First-principles data

## Al3YIn4N8 (Cm, no. 8)
PET-MAD-S 1.6 (machine-learned potential) results
Hill shear modulus: 65.67 GPa
polycrystalline Young's modulus (Hill): 172.6 GPa
Poisson's ratio (Hill): 0.314
aggregate compressional wave velocity VP: 6.566 km s⁻¹
vt (polycrystal): 3.419 km s⁻¹
θD^el: 476.1 K

## SnSiO4 (Cmmm), -1% biaxial strain in the (001) plane
DFT (PBEsol) results
remark: without LO-TO splitting
ω_max(Γ): 847 cm-1

## NiFe (R-3m, no. 166)
PW91 results
net magnetization: 1.57 μ_B/atom
lab value: Fe0.5Ni0.5 (alloy, Fm-3m): saturation moment per atom = 1.65 μB (magnetisation)

## VWHf2O8 (Cmmm, no. 65)
DFT (PBEsol) results
DOS within ~0.4 eV of EF: 0.496 states/eV per atom
spin polarization around the Fermi energy: 58.77 %
maximum local spin moment: 1.691 Bohr magnetons

## cubic lead hafnate (Pm-3m, no. 221)
SevenNet-0 (machine-learned potential) results
lowest optical phonon frequency at Γ (imaginary shown as negative): -117.2 cm-1

## lithium gallium telluride (LiGaTe2) (R3m, no. 160)
r2SCAN+rVV10 results
remark: doubtful: it includes the strain energy of another functional's geometry
heat of formation: -0.25 eV atom⁻¹

## yttrium tantalate (YTaO4) (P-4m2, no. 115), at 4 gigapascals
HSEsol results
calculated minimum direct band gap: 4.298 eV
lab value: YTaO4 (C2/c) at ambient pressure: optical gap = 5.0 eV (single crystal, absorption edge from Tauc plots of polarized transmittance)

## ZrWMo2N4 (P-3m1)
PET-OMat-S (machine-learned potential) results
lowest optical phonon frequency at Γ (imaginary shown as negative): 97.18 cm-1

## NiCoTiSi3 (R3m, no. 160), biaxially strained by +2% in the (0001) plane
revPBE results
DOS within ~0.2 eV of EF: 0.458 states/eV per atom

## D022 TiAl3 (I4/mmm)
WC results
DOS within ~0.2 eV of EF: 0.431 states/eV per atom
average electron speed at the Fermi level: 4.712 10⁵ m/s

## SiGe (Imm2), +0.8% uniaxial strain along [100]
DFT (PBEsol) results
remark: doubtful: the gap is so narrow that the bands may be inverted
hole effective mass (harmonic mean over directions): 0.153 m_e

## GaAlCu2O4 (P-3m1, no. 164)
SevenNet-l3i5+D3(BJ) (machine-learned potential) results
remark: without LO-TO splitting
ω_max(Γ): 783 cm-1